First-principles data

Within PET-OMAD-S (machine-learned potential), GaN2Zn (P-4m2, no. 115) is found to have a volume per atom of 12 A^3/atom.
PdY (Cmcm, no. 63) (+1.2% [010] uniaxial strain) was studied in GGA-PBEsol, where its volume per atom equals 22 A^3/atom.
Measurements on BPd2 (Pnnm) find a volume of 12.47 Å³/atom (diffraction). BPd2 (Pnnm, no. 58) was studied in HSE, where its volume per atom equals 13 A^3/atom.
Within DFT-LDA, Rb2ZnGeS4 (I-42m) is found to have a volume per atom of 23 A^3/atom.
Within rigid-ion Morse (force field), O4SnZr (Cmmm, no. 65) (at p = 4 GPa) is found to have a volume per atom of 12 A^3/atom.
Within HSE, Ti8Pd (I4/mmm) is found to have a volume per atom of 17 A^3/atom.
Within DFT-LDA, AlMg2Sn (I4/mmm, no. 139) is found to have a volume per atom of 20 A^3/atom.
As measured, AlN (P63mc) at ambient pressure has a volume of 10.43 Å³/atom (diffraction). Within r²SCAN, AlN (P42/mnm, no. 136) (at p = 6 GPa) is found to have a volume per atom of 10 A^3/atom.
In experiments on unstrained In2O5Sr2 (Ima2), the volume is 15.46 Å³/atom (diffraction). brownmillerite In2O5Sr2 (+2% [001] uniaxial strain) was studied in r²SCAN, where its volume per atom equals 16 A^3/atom.
Within PET-OMat-S+D3(BJ) (machine-learned potential), As7In8Sb (P-4m2, no. 115) is found to have a volume per atom of 29 A^3/atom.
Within Stillinger-Weber (force field), Se2TeZn3 (P3m1, no. 156) is found to have a volume per atom of 25 A^3/atom.
Within HSE, Al2AsBi4Ga3 (Imm2, no. 44) is found to have a volume per atom of 30 A^3/atom.
Within r2SCAN+rVV10, YNiB2 (Amm2) is found to have a volume per atom of 14 A^3/atom.
CSn (Cm, no. 8) was studied in HSE, where its volume per atom equals 16 A^3/atom.
Measurements on AgTeTl (Pnma) find a volume of 27.63 Å³/atom (diffraction). Within r²SCAN, AgTeTl (P4/nmm, no. 129) is found to have a volume per atom of 30 A^3/atom.
Within MACE-MPA-0 (machine-learned potential), Bi4CdHgSiSn (I-4, no. 82) is found to have a volume per atom of 37 A^3/atom.